HSE06 gives La3NbO7 [Pnma] a calculated band gap of 4.62 eV. Measurements on La3NbO7 (phase not stated) find a band gap of 3.9 eV (powder).
r2SCAN predicts that Ir$_{11}$Pt$_2$CdSn$_{12}$Bi$_2$ [P-3m1, No. 164] has a formation energy of -0.24 eV per atom.
r2SCAN predicts that the (1 0 0) AcAsS surface [Pnma, No. 62] has an ionization energy of 5.23 eV.
r2SCAN predicts that Mg$_{16}$Ge$_{10}$Si$_6$AsN$_{31}$ [P1, No. 1] has a bulk modulus of 164 GPa.
r2SCAN predicts that hexagonal close-packed tungsten (spin polarization neglected) has a volume of 16.4 Å³ per atom. Experiment gives W (Im-3m) a volume of 15.85 Å³/atom (298 K, diffraction).
r2SCAN+rVV10 gives Ba$_6$Mg$_2$Bi [P-62m, No. 189] a shear modulus of 7 GPa and a Young's modulus of 18 GPa.
HSE06 gives (NH4)3NaSn4F12 [P1] a calculated least direct gap of 5.00 eV and a calculated band gap with spin-orbit coupling of 4.99 eV.
r2SCAN predicts that the (0 2 1) Zr$_3$TaN$_2$ surface [Cmcm, No. 63] has a surface energy of 2.42 J/m².
HSE06 predicts that Al$_4$Sb$_3$As [P-43m, No. 215] has a calculated band gap of 1.42 eV.
r2SCAN+rVV10 predicts that NbPdSi [Pnma] has a magnetic moment of 0.00 μB per atom.
DD-r2SCANH with spin-orbit coupling gives Na2HfO3 [C2/m] a calculated band gap of 8.02 eV.
r2SCAN predicts that β′-molybdenum(VI) oxide has a density of 4.46 g/cm³, an energy above competing phases of -33 meV/atom and a cohesive energy of 5.61 eV/atom. In the lab, MoO3 (molybdite, orthorhombic, Pnma) shows a density of 4.692 g/cm³ (294 K). In the lab, MoO3 (orthorhombic, Pnma) shows a cohesive energy of 2136 kJ/mol, or 5.535 eV per atom (atomization energy at 0 K).
r2SCAN gives CdZnInAlAs2S2 [P21] a shear modulus of 30 GPa and a Young's modulus of 77 GPa.
r2SCAN predicts that Ti$_2$CoAl$_3$ [R-3m, No. 166] has a largest atomic moment of 0.83 μB, a magnetisation of 0.36 T, a size of the spin polarisation at Fermi level of 13 % and a lead of parallel spins over the best other order of 10 meV per magnetic atom.
r2SCAN gives InAlCl$_4$ [P2$_1$2$_1$2$_1$, No. 19] a density of 2.55 g/cm³, an energy above competing phases of -50 meV/atom and a cohesive energy of 3.43 eV/atom.
revTPSS predicts that Nb$_3$Ir [Pm-3n, No. 223] has a density of 11.63 g/cm³ and a states at Fermi level of 0.68 per eV per atom. Experimentally, it has a density of 11.52 g/cm³.